Simulation summary

When Br substituting for Se (site 3 of 4) in In8Te3Se4S (P3m1) (1 in 12) is calculated with r²SCAN+D3(BJ), the lattice constant a is 4.152 Å, the lattice constant c is 34.28 Å, the mean distance from the doped site to its 3 nearest neighbours is 2.866 Å and the change in volume per atom is 1.339 %.
When Al substituting for Si (10-fold site) in Y5Si3 (Fmmm) (1 in 12) is calculated with DFT-r2SCAN, the lattice constant a is 10.70 Å, the lattice constant b is 10.70 Å, the lattice constant c is 13.76 Å and the change in volume per atom is 1.282 %.
As measured, LaPdSn (Pnma) has a = 7.638, b = 4.735, c = 7.994 Å (single crystal, single-crystal X-ray diffraction, on the paper's own axes). We ran DFT-r2SCAN on orthorhombic La-Pd-Sn compound LaPdSn (Pnma) and found that its lattice constant a is 7.698 Å, its lattice constant b is 4.778 Å, its lattice constant c is 8.016 Å, its density is 8.202 g/cm³, its mean distance to the nearest neighbour is 2.897 Å and its shortest distance between two atoms is 2.758 Å.
We ran DFT-PBEsol on a germanium atom occupying a gallium lattice site (Ge$_{Ga}$) in tetragonal Mn-Ir-Ga compound Mn$_{2}$IrGa (P4/mmm) (1-in-8 replacement) (remark: not the ground state) and found that its lattice constant a is 3.664 Å, its lattice constant c is 3.824 Å, its mean distance from the doped site to its 12 nearest neighbours is 2.627 Å and its change in volume per atom is 0.098 %.
When hexagonal calcium cobalt antimonide (CaCo$_{6}$Sb$_{4}$) (P-6m2) is calculated with DFT-r2SCAN, the lattice constant a is 7.189 Å and the lattice constant c is 4.039 Å.
When Ta4Ir5 (I4/mmm) is calculated with DFT-r2SCAN, the lattice constant a is 8.504 Å and the lattice constant c is 3.925 Å.
When orthorhombic Sr-Mg-In-Al compound SrMgInAl$_{2}$ (Imm2) is calculated with DFT-r2SCAN, the lattice constant a is 4.507 Å, the lattice constant b is 4.565 Å and the lattice constant c is 12.08 Å.
We ran DFT-r2SCAN on trigonal Sr-Y-Zn-Ga compound SrYZn$_{2}$Ga$_{2}$ (P-3m1) and found that its lattice constant a is 4.463 Å, its lattice constant c is 7.768 Å, its density is 5.537 g/cm³, its mean distance to the nearest neighbour is 2.794 Å and its shortest distance between two atoms is 2.577 Å.
We ran DFT-r2SCAN on hexagonal strontium gold phosphide (SrAuP) (P-6m2) and found that its lattice constant a is 4.334 Å and its lattice constant c is 12.81 Å.
When monoclinic Mg$_{3}$Cd$_{3}$SSe$_{5}$ (Cm) is calculated with DFT-r2SCAN, the lattice constant a is 15.62 Å, the lattice constant b is 4.245 Å and the lattice constant c is 10.10 Å.
We ran DFT-PBEsol on tetragonal CsAgBr$_{2}$Cl (I4/mmm) and found that its lattice constant a is 7.524 Å and its lattice constant c is 10.46 Å.
We ran DFT-PBEsol on a slab cut parallel to the (110) plane of Ca-Zn-In compound CaZnIn$_{4}$ (roughly 13 angstroms thick, using the ordered phase's crystallographic axes) and found that its lattice constant a is 7.428 Å, its lattice constant b is 8.944 Å, its mean distance to the nearest neighbour is 2.870 Å and its height between the outermost atoms is 12.11 Å.
When monoclinic ordered La$_{2}$Br$_{2.5}$Cl$_{0.5}$ (C2/m) is calculated with DFT-r2SCAN, the lattice constant a is 18.70 Å, the lattice constant b is 4.072 Å, the lattice constant c is 8.668 Å, the density is 5.169 g/cm³, the mean distance to the nearest neighbour is 2.944 Å and the β of the conventional cell is 105.3 °.
We ran DFT-r2SCAN on WNbTa4P6 (Imm2, no. 44) and found that its lattice constant a is 3.302 Å, its lattice constant b is 6.577 Å and its lattice constant c is 17.20 Å.
We ran DFT-r2SCAN on a tin atom occupying a germanium lattice site (Sn$_{Ge}$) (site 2 of 5) in monoclinic Ge$_{5}$Si (P2$_{1}$) (1-in-20 replacement) and found that its lattice constant a is 3.990 Å, its lattice constant b is 6.598 Å, its lattice constant c is 10.56 Å, its mean distance from the doped site to its 4 nearest neighbours is 2.563 Å and its change in volume per atom is 2.098 %.
We ran DFT-r2SCAN on LiSb3O4Cl2 (Amm2) and found that its lattice constant a is 5.294 Å, its lattice constant b is 5.305 Å and its lattice constant c is 11.78 Å.
When orthorhombic Ag$_{3}$SiTe$_{4}$ (Pmn2$_{1}$) is calculated with DFT-r2SCAN, the lattice constant a is 8.599 Å, the lattice constant b is 7.669 Å and the lattice constant c is 7.384 Å.
We ran DFT-r2SCAN on a nitrogen atom occupying an oxygen lattice site (N$_{O}$) (site 2 of 8) in monoclinic ordered Sn$_{0.25}$Ge$_{0.25}$Si$_{0.5}$O$_{2}$ (Pm) (x_N = 6.25%) and found that its lattice constant a is 4.378 Å, its lattice constant b is 2.872 Å, its lattice constant c is 8.870 Å, its mean distance from the doped site to its 3 nearest neighbours is 1.855 Å and its change in volume per atom is 0.939 %.
We ran DFT-r2SCAN on a zirconium atom occupying a lanthanum lattice site (Zr$_{La}$) (site 1 of 2) in monoclinic lanthanum platinum selenide (La$_{6}$PtSe$_{5}$) (C2/m) (1-in-18 replacement) and found that its lattice constant a is 7.475 Å, its lattice constant b is 12.87 Å, its lattice constant c is 7.467 Å, its mean distance from the doped site to its 6 nearest neighbours is 2.894 Å and its change in volume per atom is -1.577 %.
When monoclinic ordered CuAlS$_{0.5}$Se$_{1.5}$ (C2) is calculated with DFT-HSE06, the lattice constant a is 12.19 Å, the lattice constant b is 5.568 Å, the lattice constant c is 5.555 Å and the β of the conventional cell is 116.7 °.
We ran DFT-r2SCAN on a scandium atom occupying a hafnium lattice site (Sc$_{Hf}$) (site 2 of 3) in orthorhombic Hf-Ru-Sn compound Hf$_{5}$Ru$_{6}$Sn (Immm) (x_Sc = 5%) and found that its lattice constant a is 4.554 Å, its lattice constant b is 6.450 Å, its lattice constant c is 13.68 Å, its mean distance from the doped site to its 8 nearest neighbours is 2.814 Å and its change in volume per atom is -0.165 %.
When Ge substituting for Ga in Hf4AuGaN2 (P-6m2) (1 in 4) is calculated with DFT-r2SCAN, the lattice constant a is 3.232 Å, the lattice constant c is 13.78 Å, the mean distance from the doped site to its 12 nearest neighbours is 3.043 Å and the change in volume per atom is -0.279 %.
When tetragonal strontium bismuth oxide (Sr$_{10}$Bi$_{4}$O$_{3}$) (I4/mmm) is calculated with DFT-r2SCAN, the lattice constant a is 5.056 Å and the lattice constant c is 39.39 Å.
When hexagonal Sc-Pd-Zn compound ScPd$_{2}$Zn$_{3}$ (P6/mmm) is calculated with DFT-r2SCAN, the lattice constant a is 5.077 Å and the lattice constant c is 4.298 Å.
When a (010) film of Ti4In (about 8 Å thick ({001} on the underlying tetragonal axes)) is calculated with DFT-PBEsol, the lattice constant a is 3.050 Å, the lattice constant b is 14.82 Å, the mean distance to the nearest neighbour is 2.769 Å and the height between the outermost atoms is 6.203 Å.
When a hafnium atom occupying a zirconium lattice site (Hf$_{Zr}$) (6-fold site) in hexagonal zirconium aluminum nitride (Zr$_{3}$AlN$_{2}$) (P6$_{3}$/mmc) (1-in-24 replacement) is calculated with DFT-r2SCAN, the lattice constant a is 3.225 Å, the lattice constant c is 19.81 Å, the mean distance from the doped site to its 6 nearest neighbours is 2.245 Å and the change in volume per atom is -0.157 %.
When a bismuth atom occupying a sulfur lattice site (Bi$_{S}$) (next to 3 Mo) in hexagonal ordered W$_{0.25}$Mo$_{0.75}$STe (P-6m2) (1-in-16 replacement) is calculated with r²SCAN+rVV10, the lattice constant a is 3.352 Å, the lattice constant c is 26.89 Å, the mean distance from the doped site to its 3 nearest neighbours is 2.839 Å and the change in volume per atom is 1.378 %.
We ran DFT-r2SCAN on NiAgCu2 (I4/mmm) and found that its lattice constant a is 3.754 Å and its lattice constant c is 7.144 Å.
When Mo substituting for Fe in FeAl (Pm-3m) (1 in 16) is calculated with DFT-PBEsol, the lattice constant a is 2.877 Å, the mean distance from the doped site to its 8 nearest neighbours is 2.586 Å and the change in volume per atom is 2.175 %.
When monoclinic ordered Mg$_{0.375}$Cd$_{0.25}$Zn$_{0.375}$S (Pm) is calculated with DFT-r2SCAN, the lattice constant a is 6.876 Å, the lattice constant b is 3.966 Å and the lattice constant c is 13.00 Å.
When a germanium atom occupying a gallium lattice site (Ge$_{Ga}$) (site 6 of 8) in triclinic ordered GaTe$_{0.125}$Se$_{0.625}$S$_{0.25}$ (P1) (1-in-16 replacement) is calculated with rVV10, the lattice constant a is 3.865 Å, the lattice constant b is 6.670 Å, the lattice constant c is 16.56 Å, the mean distance from the doped site to its 4 nearest neighbours is 2.586 Å and the change in volume per atom is 0.813 %.
We ran DFT-HSE06 on a bromine atom occupying a nitrogen lattice site (Br$_{N}$) (site 1 of 2) in orthorhombic zinc silicon nitride (Pna2$_{1}$) (x_Br = 12.5%) and found that its lattice constant a is 5.315 Å, its lattice constant b is 6.425 Å, its lattice constant c is 5.391 Å and its change in volume per atom is 11.19 %.